Calculated properties

r2SCAN predicts that Hf3Mo2C4 [C2/m] has a formation energy from the elements of -0.72 eV atom⁻¹.

r2SCAN predicts that the (40-1) surface of monoclinic tungsten triboride (WB3) [C2/m] has a γ_surf of 2.28 J m⁻².

PBE predicts that the H3C–Si(O)(O)–Si–H surface dimer at +0.5% strain has a strain and steric energy penalty of 0.86 eV per dimer and an ionization energy (IE) of 4.04 eV.

r²SCAN+rVV10, against HSE06's band edges gives the H_i defect in orthorhombic Li2SiS3 [Cmc2_1] a Hi donor level below the CBM of 1.92 eV, an EA − EV of 2.20 eV and a deepest defect energy level (above the VBM or below the CBM, whichever is closer) of 1.92 eV.

r2SCAN predicts that Cu: the Cu(111) surface with 3 O and 3 H added, structure 75ffc4 has an E − E_initial of -0.12 eV.

r2SCAN gives rhombohedral Y2LiCsO4 [R3m] a formation energy from the elements of -2.98 eV atom⁻¹.

r2SCAN gives orthorhombic CoGeTe [Pbca] a density ρ of 8.08 g/cc, a formation energy with respect to competing phases of 18 meV atom⁻¹ and an E_coh per atom of 3.75 eV atom⁻¹.

VASP (PBEsol) predicts that GaAs, doped with 10^20.2 cm⁻³ Zn, grown at 1000 °C with anion share 0.8 and 10^−2 bar of hydrogen, annealed at 500 °C has a log10 of the free hole concentration p in cm⁻³ of 20.20, an EA − EV of 0.0212 eV, a log₁₀(compensating charge density/cm⁻³) of 17.21 and a dopant chemical potential relative to saturation of -0.511 eV.

r²SCAN+rVV10 predicts that Zr4Te3 [C2/m] has a formation energy from the elements of -0.91 eV atom⁻¹.

r²SCAN+rVV10 gives orthorhombic InCa2N [Cmcm] a volume of 21.6 Å^3/atom. As measured, it has a volume of 22.16 Å³/atom (diffraction).

VASP (PBEsol with hybrid band edges) predicts that GaN doped with magnesium (10^17.9 cm⁻³) and oxygen (10^18.5 cm⁻³) and annealed at 850 °C following growth at 1000 °C in 10^0 bar of hydrogen with anion share 1 (remark: hydrogen from H2 or its compound with the anion, whichever gives it the lower chemical potential) has an EA − EV of 0.529 eV.

r2SCAN gives the neutral v_O defect in rhombohedral Cu2LaSrO6 [R32] (O-rich) a formation energy E_f of 0.18 eV.

VASP (PBEsol with hybrid band edges) predicts that 10^19.9 cm⁻³ Al-doped Ge–39 at.% Si grown at a temperature of 900 °C has a log10 of the free hole concentration p in cm⁻³ of 19.90, a log10 of the solubility limit in cm⁻³ of 20.00 and a dopant chemical potential relative to saturation of -0.0519 eV.

r²SCAN+rVV10 predicts that the (001) tetragonal Th5O8Te2 surface [I4/mmm] has a γ_surf of 0.20 J m⁻².

VASP (PBEsol with hybrid band edges) predicts that a solid solution of 30 mol% WSe2 in WS2, Ta-doped at a level of 10^19 cm⁻³, after growth at 900 °C with anion share 0 (remark: in holes, at the solubility limit) has a common logarithm of the doping limit per cubic centimetre of 20.14.

r²SCAN+rVV10 predicts that the (010) orthorhombic GaInS3 surface [Cmc2_1] has an ionisation potential from a semi-local functional of 6.87 eV and a semilocal EA of 4.53 eV.